DFT results

With r²SCAN+rVV10, we obtain for Eu1 Li1 P1 Se4 in #40 an electron occupation of the 5d subshell per europium atom of 1.4, an electron occupation of the 4f subshell per europium atom of 6.9, a barycentre of the filled part of the Eu 4f band referenced to the valence band edge E_v of -0.10 eV, an electron occupation of the 3p subshell per phosphorus atom of 2.9, an electron occupation of the 4p subshell per selenium atom of 4.5 and a barycentre of the filled part of the Se 4p band referenced to the valence band edge E_v of -3.57 eV.
With r²SCAN+rVV10, we obtain for MnH₃C₇O₃ in #2 a mean atomic volume of 11 Å^3/atom. Experimentally, it has a volume of 12.14 Å³/atom (150 K, diffraction).
With DFT (r2SCAN), we obtain for Al8 La1 Sc3 in #160 a reflectance at 450 nm of 55 %, a reflectance at 550 nm of 62 %, a reflectance at 633 nm of 63 % and a reflectance at 650 nm of 63 %.
With DFT (r2SCAN), we obtain for Ac1 H2 Pt1 in #166 a shortest Pt–H distance of 1.65 Å and a shortest Ac–H distance of 2.65 Å.
Calculations on Cl6 K1 Li2 V1 in #148 with r²SCAN+U+rVV10 yield a site-resolved magnetic moment (V) of 1.75 μB.
With r²SCAN+rVV10, we obtain for Y4InSe3 in I4/mmm an incompressibility of 74 GPa.
Calculations on Cr5P4 in I4/m with DFT (r2SCAN) yield a ΔE_f of -0.4 eV atom⁻¹.
With DFT (r2SCAN), we obtain for Ag2 Ca1 In5 in #71 a wavelength of the dip in reflectivity of 420 nm and a reflectance at the dip of 70 %.
Calculations on Ba1 Nb2 O6 Ti2 in #123 with r²SCAN+U (remark: metallic, and in good metals electrons carry most of the heat) yield a K/μ of 1.83, a longitudinal sound velocity v_L of 7.38 km/s, a transverse speed of sound of 4.15 km/s, a mean sound velocity v_m of 4.62 km/s, a Debye temperature of 591 K and a lower limit of lattice thermal conductivity of 1.6 W/(m·K).
Calculations on lanthanum ytterbium oxide in #62 with DFT (r2SCAN) yield an elastic constant C11 of 258 GPa, an elastic constant C12 of 104 GPa, an elastic constant C13 of 117 GPa, an elastic constant C22 of 205 GPa, an elastic constant C23 of 104 GPa and an elastic constant C33 of 257 GPa.
Calculations on Ba12Ag6In in Im-3 with DFT (r2SCAN) yield an electron occupation of the 5p subshell per barium atom of 6.0, a centroid of the occupied Ba 5p PDOS (E_F = 0) of -14.52 eV, an electron occupation of the 4d subshell per silver atom of 9.9, a centroid of the occupied Ag 4d PDOS (E_F = 0) of -5.00 eV, an electron occupation of the 5s subshell per indium atom of 1.7 and a centroid of the occupied In 5s PDOS (E_F = 0) of -4.64 eV.
With DFT (r2SCAN), we obtain for C1 In1 Ta1 Ti1 in #187 an imaginary part of the interband dielectric function at 3 eV of 16 and an imaginary part of the interband dielectric function at 5 eV of 14.
Calculations on Bi2 Ca1 Hf1 O6 in #146 with DFT (r2SCAN) yield an elastic constant C15 of -13.1 GPa.
Calculations on Ga1 Ni1 Pd2 in #225 with DFT (r2SCAN) yield an orbital-resolved DOS at E_F for Pd 4d (eV⁻¹ per Pd atom) of 0.34, an orbital-resolved DOS at E_F for Ni 3d (eV⁻¹ per Ni atom) of 1.12, an orbital-resolved DOS at E_F for Ga 4s (eV⁻¹ per Ga atom) of 0.034 and an orbital-resolved DOS at E_F for Ga 4p (eV⁻¹ per Ga atom) of 0.39.
With DFT (r2SCAN), we obtain for Ag2 O4 P1 in #11 a free-carrier plasma frequency of 0.96 eV, a √⟨v_F²⟩ of 1.49 ×10⁵ m/s, an electrical resistivity times electron MFP of 89.9 ×10⁻¹⁶ Ω m², a smallest principal plasma frequency of 0.82 eV, a maximum plasma frequency of 1.06 eV and a resistivity × MFP along the best axis of 79.3 ×10⁻¹⁶ Ω m².
With DFT (r2SCAN), we obtain for SrGaSn in P3m1 an imaginary part of the interband dielectric function at 3 eV of 15 and an imaginary part of the interband dielectric function at 5 eV of 6.1.
Calculations on CsGe2Cl5 in I4/mcm with r²SCAN+rVV10 shifted to the HSE06 gap yield a n(E ⊥ c) at 589 nm of 2.05 and a refractive index n in the crystallographic c direction at λ = 589 nm of 1.97.
Calculations on Bi2 Mg2 Pu1 in #164 with hybrid DFT (HSE06) yield a theoretical band gap in one spin channel of 1.19 eV.
Calculations on Na3Tl3IrO8 in R-3m with DFT (r2SCAN) yield a saturation magnetization of 0.055 T and a spin polarization at E_F of -100 %.
With r²SCAN+rVV10, we obtain for ordered PbI₁.₅Cl₀.₅ in #164 a shortest Pb–Cl distance of 2.94 Å and a shortest Pb–I distance of 3.23 Å.
Calculations on Ag3 F1 in #11 with DFT (r2SCAN) yield an average Bader volume of Ag of 17.0 Å3 and an average Bader volume of F of 11.0 Å3.
With r²SCAN+rVV10, we obtain for In1 Se8 Zr4 in #166 an average Bader volume of In of 24.6 Å3, an average Bader volume of Zr of 13.6 Å3 and an average Bader volume of Se of 34.2 Å3.
Calculations on Cu1 O8 S2 Zn1 in #12 with DFT (r2SCAN) yield an energy above the convex hull of 17 meV atom⁻¹, an energy of cohesion of 4.22 eV atom⁻¹ and a crystallographic density D_x of 4.00 g cm⁻³.
With DFT (r2SCAN), we obtain for Li1 O6 Pu1 Sr2 in #14 a hole eff. mass (b direction) of 3.2 m_e, an effective mass of holes at 17° to the c-axis of 5.6 m_e and a m* of holes at 17° from the normal to (100) of 8.4 m_e.